Calculated properties

Formula & Symmetry & Case & experimental value & Theory & Remark & Net magnetic moment [μB/atom] \\
\hline
tetragonal V₂Fe₄Ni₃Pt₃ & I4/mmm, #139 & - & - & r2SCAN & - & 1.13 \\
orthorhombic ZrTi₃Fe₂As₃ & Amm2, #38 & - & - & PBEsol+SOC & - & 0.31 \\
rhombohedral Fe₂Co₂Al & R-3m, #166 & - & - & TM & - & 1.58 \\
(110)-oriented tetragonal MnSn₄Te₅ surface & I4, #79 & film thickness 6.9 Å & - & r²SCAN+rVV10 & not the ground state & 0.50 \\
Heusler Zr₂TiAl & - & - & - & HSEsol & - & 0.67 \\
(110)-oriented tetragonal Pt₃PdNi₄ surface & P4mm, #99 & film thickness 5.7 Å & - & PBEsol & - & 0.53 \\
tetragonal IrCo₂Ni₂Al₅ & P4mm, #99 & - & - & MVS & - & 0.14 \\
(11-20)-oriented hexagonal MnRhAs surface & P6₃mc, #186 & film thickness 8.1 Å & - & HSE06 & - & 1.39 \\
monoclinic OsInO₄ & P2₁/c, #14 & - & - & r2SCAN & - & 0.41 \\
CrIrCo2 & Cmcm & - & - & r2SCAN & doubtful & 0.25 \\
cubic Mo₃Co & Pm-3n, #223 & - & - & r2SCAN & - & 0.54 \\
(110)-oriented tetragonal CoPdZn₂ surface & P4/mmm, #123 & film thickness 4.1 Å & - & r2SCAN & - & 0.48 \\
cubic americium phosphide (AmP) & Fm-3m, #225 & (110)-oriented surface, film thickness 6.0 Å & - & PBEsol+D4 & - & 3.03 \\
(110)-oriented cubic TiMnRuAl surface & F-43m, #216 & film thickness 4.2 Å & - & WC & doubtful & 0.67 \\
hexagonal ordered MnAs₀.₅Sb₀.₅ & P-6m2, #187 & - & - & PBEsol+SOC & - & 1.65 \\
orthorhombic Ir₆Fe₃Ni₅ & Amm2, #38 & - & - & r2SCAN & - & 1.00 \\
monoclinic nickel phosphorus triselenide (NiPSe₃) & C2/m, #12 & sheet, 2L & - & r²SCAN+rVV10 & not the ground state & 0.40 \\
(010)-oriented orthorhombic Pd₂Ni surface & Immm, #71 & film thickness 9.2 Å & - & r2SCAN & - & 0.54 \\
monoclinic MnRh₃Pt & P2₁/m, #11 & - & - & BEEF-vdW & not the ground state & 0.52 \\
Mn₂AlSi & - & (100) film, ~8 Å thick, indexed on the ordered crystal's axes, outermost Al replaced by Zn & - & r2SCAN & - & 1.56 \\
tetragonal CeAu₄Zn₂ & I4/mmm, #139 & - & - & LDA & - & 0.07 \\
(110)-oriented tetragonal Nb₂CrRu surface & P4/mmm, #123 & film thickness 4.4 Å & - & r2SCAN & - & 0.45 \\
KCoCl₃ & - & (10-10) film, ~12 Å thick, indexed on the ordered crystal's axes, outermost K replaced by Na & - & HSE06 & - & 0.60 \\
rhombohedral manganese disulfide (MnS₂) & R-3m, #166 & sheet, 2L & - & HSE06 & - & 1.00 \\
rhombohedral Co₃Pd₂Ni₃ & R3m, #160 & - & - & r2SCAN & - & 1.09 \\
(111)-oriented cubic CrCo₃ surface & Pm-3m, #221 & film thickness 6.0 Å & - & r2SCAN & doubtful: the cells may be in different spin or electronic states, so their differences needn't come from the stated change & 1.18 \\
monoclinic MgCr₅Te₃Se₅ & Cm, #8 & - & - & r2SCAN & - & 1.14 \\
(11-20)-oriented rhombohedral RhCoPt₂ surface & R-3m, #166 & film thickness 8.1 Å & - & BEEF-vdW & - & 0.67 \\
(010)-oriented monoclinic La₃FeAu surface & C2/m, #12 & film thickness 7.7 Å & - & HISS & - & 0.16 \\
tetragonal holmium phosphate (HoPO₄) & I4₁/amd, #141 & (110)-oriented surface, film thickness 7.3 Å & - & HSE06 & - & 0.44 \\
YURh4B4C2 & Cmmm & - & - & PBEsol & - & 0.12 \\
Gd2Co7-type Y₂Ni₇ & - & - & saturation moment per atom = 0.06244 μB (3-layer polytype, polycrystal, 5 K, magnetisation to 9 T) & r²SCAN+rVV10 & - & 0.20 \\